Computed values

formula	space group	system	functional	remark	result	expt.
β-HfMo2O8	C2/c	-	r²SCAN	-	calculated minimum direct band gap 3.387 eV	-
Pb5Si3	Amm2, No. 38	-	r2SCAN+SOC	-	electronic DOS in a window of about ±0.2 eV centered on the Fermi energy 0.416 states/eV per atom	-
CsRb2KS2	P-4m2	+3.6% uniaxial strain along [100], other dimensions held	rev-vdW-DF2	-	strain energy per atom 3.652 meV atom⁻¹; uniaxial stress σ (positive in tension) 0.868 GPa	-
S	C2221, No. 20	-	rVV10	-	mean atomic volume 24.6 A^3/atom	S (Fddd): volume = 26.15 Å³/atom (293 K, diffraction)
LiClF2	P63/mmc, No. 194	-	LDA	-	hole eff. mass (directional harmonic avg.) 1.204 m0	-
NbRh	P4/mmm	-	SCAN	-	electronic DOS in a window of about ±0.2 eV centered on the Fermi energy 0.770 states/eV per atom; average band velocity magnitude at EF 6.392 10⁵ m/s	-
LuMoO4Br	P-1, No. 2	-	HSE06	-	calculated bandgap energy 3.14 eV	-
ordered Mg0.4Zn0.6Se0.8Te0.2	Imm2, No. 44	at a pressure of 2 GPa	HSE06	-	calculated bandgap energy 2.37 eV	-
LiSr2NSe	P4/mmm, No. 123	-	PBEsol	doubtful: the gap is so narrow that the bands may be crossed or inverted	calculated minimum direct band gap 0.248 eV	-
Ba3In3Ge2SbO14	P321	-	PBEsol	-	heat of formation -2.07 eV atom⁻¹	-
ordered SrTa0.5Nb0.5F7	Pm, No. 6	ε_biax = +0.75% in the (001) plane	r²SCAN	-	mean atomic volume 13.2 A^3/atom	-
LaCoAs	I41md, No. 109	-	HSE06	-	heat of formation -1.12 eV atom⁻¹	-
PdF4	Fdd2	+0.8% biaxial strain in the (001) plane	r²SCAN	-	longest Pd–X distance (X = first-shell neighbor) 2.027 Å; relative change in the (001) interplanar spacing -1.138 %	-
PbLaKSeTe2	Cmcm, No. 63	-	PBEsol	without LO-TO splitting	highest Γ-point phonon frequency 142 cm^-1	-
ordered CdPbS0.5Se1.5	P3m1, No. 156	-	HSE12	without LO-TO splitting	highest Γ-point phonon frequency 216 cm^-1	-
TaMo2N	Cmmm	-	r²SCAN	-	lowest zone-centre optic mode frequency (negative when imaginary) 98.19 cm^-1	-